DFT results

r2SCAN+D3(BJ) run on 3R-WS2 [R3m], biaxially strained by -2.25% in the (0001) plane, cell otherwise fixed (remark: without LO-TO splitting) finished: highest zone-center phonon frequency = 451 cm-1; vs experiment: unstrained WS2 (P63/mmc): highest zone-centre phonon = 438.3 cm⁻¹ (powder, 300 K, infrared reflectance)
PET-OMat-S (machine-learned potential) run on double perovskite NbScBa2O6 [Fm-3m] (remark: without LO-TO splitting) finished: highest zone-center phonon frequency = 759 cm-1
DFT (PBEsol) run on Ta2CS [R-3m], -2.4% biaxial strain in the (10-10) plane (remark: without LO-TO splitting) finished: highest zone-center phonon frequency = 752 cm-1
MEAM (force field) run on α-Co [P63/mmc], biaxially strained by +2.4% in the (0001) plane, cell otherwise fixed (remark: without LO-TO splitting) finished: highest zone-center phonon frequency = 250 cm-1
SevenNet-l3i5 (machine-learned potential) run on CuPt-ordered AlGaAs2 [R3m], -2.25% strain along the [0001] axis, no transverse cell relaxation (remark: without LO-TO splitting) finished: highest zone-center phonon frequency = 344 cm-1
DFT (PBEsol) run on matlockite PbFCl (remark: without LO-TO splitting) finished: highest zone-center phonon frequency = 286 cm-1
DFT (PBEsol) run on CsCl-type AlSc, ε_biax = -1% in the (001) plane (remark: without LO-TO splitting) finished: highest zone-center phonon frequency = 293 cm-1
DFT-LDA run on CdSnSSe, isolated sheet (remark: without LO-TO splitting) finished: highest zone-center phonon frequency = 252 cm-1